First-principles data

Yb4S3O (space group Pm-3m) / MACE-MPA-0 (machine-learned potential) / formation energy per atom: -2.3 eV/atom
Mg8SiGe3 (space group Pm-3m) / WC / formation energy per atom: -0.3 eV/atom
wurtzite cadmium sulfide (space group P63mc) / SCAN (remark: doubtful: it includes the strain energy of another functional's geometry) / formation energy per atom: -0.8 eV/atom [experiment: formation enthalpy = -161.9 kJ/mol (greenockite, 298.15 K)]
Y2ScAlN4 (space group Cm) / PBEsol / formation energy per atom: -1.5 eV/atom
Ti3Ta2NbC6 (space group C2/m) / PBEsol (remark: doubtful: it includes the strain energy of another functional's geometry) / formation energy per atom: -0.8 eV/atom
Pb2SSe (space group R-3m) / optB88-vdW / formation energy per atom: -0.7 eV/atom
Hf2Ni8AsP3 (space group Amm2) / PBEsol / formation energy per atom: -0.8 eV/atom
TiGeSi2N4O2 (space group P1) / PBE / formation energy per atom: -1.4 eV/atom
Ta2PdS6 (space group C2/m) / rev-vdW-DF2 / formation energy per atom: -1.1 eV/atom
FeNi3O4 (space group Pm-3m) / revTPSS (remark: not the ground state; doubtful: it includes the strain energy of another functional's geometry) / formation energy per atom: -0.7 eV/atom
Li2SnGeN2O2 (space group Pc) / MACE-MPA-0 (machine-learned potential) / formation energy per atom: -1.1 eV/atom
GaAl5As6 (space group C2/m) / PET-OMat-S (machine-learned potential) / formation energy per atom: -0.2 eV/atom
Ni3Zn3Ge2 (space group Pmm2) / SevenNet-l3i5 (machine-learned potential) / formation energy per atom: -0.1 eV/atom
wurtzite-stannite Cu2MnSiS4 / PBE / formation energy per atom: -0.5 eV/atom
SnPtS2Se2 (space group Pm) / LDA (remark: doubtful: it includes the strain energy of another functional's geometry) / formation energy per atom: -0.5 eV/atom
α-cristobalite silica (space group P43212) / PBE (remark: doubtful: it includes the strain energy of another functional's geometry) / formation energy per atom: -2.7 eV/atom [experiment: formation enthalpy = -908.3 kJ/mol, or -3.138 eV/atom (298 K)]
BaSr2Sn3O9 (space group P-3m1) / LDA / formation energy per atom: -2.6 eV/atom
orthorhombic silver indium sulfide / PW91 (remark: doubtful: it includes the strain energy of another functional's geometry) / formation energy per atom: -0.4 eV/atom
TiSn3S8 (space group R-3m) / rev-vdW-DF2 (remark: doubtful: it includes the strain energy of another functional's geometry) / formation energy per atom: -0.7 eV/atom
LiBaB3S6 (space group Cc) / PET-OMAD-S (machine-learned potential) / formation energy per atom: -0.9 eV/atom
Na2Cd3Se2S2 (space group Cmm2) / LDA (remark: doubtful: it includes the strain energy of another functional's geometry) / formation energy per atom: -0.8 eV/atom
Cd2HfSiO6 (space group Cm) / MACE-MPA-0 (machine-learned potential) / formation energy per atom: -2.2 eV/atom
Ga2TeSe (space group P3m1), two-dimensional structure, 1 layer / PBE+D3 (remark: doubtful: it includes the strain energy of another functional's geometry) / formation energy per atom: -0.4 eV/atom
Ge4Bi3SbTe10 (space group Pm) / MACE-MPA-0 (machine-learned potential) / formation energy per atom: -0.1 eV/atom
CoNi2Si6 (space group I4/mmm) / PBE / formation energy per atom: -0.4 eV/atom
ScInN2 (space group P3m1) / r2SCAN (remark: doubtful: it includes the strain energy of another functional's geometry) / formation energy per atom: -1.0 eV/atom
Rb5H4Cl (space group I4/mmm) / LDA (remark: doubtful: it includes the strain energy of another functional's geometry) / formation energy per atom: -0.5 eV/atom
TiNiGe (space group Pnma) / PET-OMat-S (machine-learned potential) / formation energy per atom: -0.7 eV/atom
Mg5ZnGaAl3O12 (space group Cm) / PBE / formation energy per atom: -2.5 eV/atom
AuCuSn2 (space group Imm2) / MACE-MPA-0 (machine-learned potential) / formation energy per atom: -0.1 eV/atom
rhombohedral molybdenum disulfide, two-dimensional structure, 1 layer / optB88-vdW / formation energy per atom: -1.1 eV/atom
In4Se3S (space group Cm), two-dimensional structure, 1 layer / r2SCAN+D3(BJ) / formation energy per atom: -0.6 eV/atom